Simulation summary

At the HSE06 level, LaWN3 (space group Pna21, no. 33) shows a calculated E_gap of 1.52 eV. As measured, LaWN3 (R3c) has a band gap of 1.2 eV (powder).